Computed values

crystal; space group; system; method; remark; highest-frequency Γ mode without LO–TO splitting [cm^-1]; measured
B2PSb; R3m, #160; (0001) biaxial strain, ε = +3%; DFT-PBEsol; without LO-TO splitting; 745; -
BaMgAg2In; I-4m2; -; hybrid DFT (HSE06); without LO-TO splitting; 177; -
Y5Si; C2/m; -; PET-OMat-S (machine-learned potential); without LO-TO splitting; 322; -
K2MnCl4Br2; I4/mmm; +1.2% biaxial strain in the (001) plane; hybrid DFT (HSE06); without LO-TO splitting; 356; -
L12 Co3Ti; Pm-3m, #221; +1.5% (001) biaxial strain, out-of-plane dimension fixed; DFT (r2SCAN); "doubtful; without LO-TO splitting"; 286; -
InRh2Ti; Fm-3m, #225; at the lattice parameters of MgRh2In; MACE-MPA-0 (machine-learned potential); without LO-TO splitting; 184; -
SnNi2Ba2SbGe4; Amm2, #38; -; DFT (r2SCAN); without LO-TO splitting; 193; -
Sc3GeSe2; Immm, #71; uniaxial strain ε = -1.5% along [100]; HSE12; without LO-TO splitting; 272; -
ScO2 (scandium dioxide); P-1, #2; -; MACE-MPA-0 (machine-learned potential); without LO-TO splitting; 1008; -
Ga3VO7; R3m; -1% biaxial strain in the (11-20) plane; DFT (r2SCAN); without LO-TO splitting; 1019; -
BTeF; Amm2; -; HSE06+D3; without LO-TO splitting; 1311; -
CsBa2NaCl6; R3, #146; -; PET-MAD-S 1.6+D3(BJ) (machine-learned potential); without LO-TO splitting; 229; -
PdNiTi4; Cmmm, #65; at the lattice parameters of Ti4PdAu; DFT-PBEsol; without LO-TO splitting; 283; -
V3Al; P4/mmm; -2.4% biaxial strain in the (100) plane, other dimensions held; hybrid DFT (HSE06); without LO-TO splitting; 366; -
Ni3MnS4; P-43m, #215; -; MACE-MPA-0 (machine-learned potential); without LO-TO splitting; 394; -
AgNb8; I4/mmm, #139; -; GFN1-xTB (tight binding); without LO-TO splitting; 204; -
CuNa4RbO2Se; P4/mmm, #123; -; DFT (r2SCAN); without LO-TO splitting; 663; -
SO2; Aea2; -; rVV10; without LO-TO splitting; 1190; highest zone-centre phonon 1322 cm⁻¹ (infrared absorption)
NbWC2; Pmm2, #25; -; hybrid DFT (HSE06); without LO-TO splitting; 652; -
InCu2Pt; P4/mmm, #123; -; MACE-MPA-0 (machine-learned potential); without LO-TO splitting; 187; -
TaLuN2O; Pmc2_1, #26; -; DFT (r2SCAN); without LO-TO splitting; 931; -
HgKCsSe2; I-4m2, #119; -; DFT-PBEsol; without LO-TO splitting; 226; -
RbMgAs; P4/nmm; -; PET-OMat-S (machine-learned potential); without LO-TO splitting; 278; -
BaLaTi2O6; P4/mmm; -; MACE-MPA-0 (machine-learned potential); without LO-TO splitting; 561; -
PtRu; P4/nmm, #129; -; hybrid DFT (HSE06); without LO-TO splitting; 254; -
Zn6AuCa2; P-3m1, #164; -; DFT-PBEsol; without LO-TO splitting; 212; -
δ-SnAu; P6_3/mmc, #194; -; DFT (r2SCAN); without LO-TO splitting; 156; -
Ga3In2P4Sb; R3m, #160; -; PET-MAD-S 1.6 (machine-learned potential); without LO-TO splitting; 373; -
FeSi-type ruthenium monosilicide; -; uniaxial strain ε = +3% along [001]; rVV10; without LO-TO splitting; 424; -
MnNb4; I4/m, #87; (001) biaxial strain, ε = +2%; DFT-PBEsol; without LO-TO splitting; 246; -
ZrTe2 (zirconium ditelluride); R-3m, #166; -; r2SCAN+D3(BJ); without LO-TO splitting; 224; -
Co5Cr; P-62m, #189; at the lattice parameters of CrIr5; DFT-PBEsol; "doubtful; without LO-TO splitting"; 169; -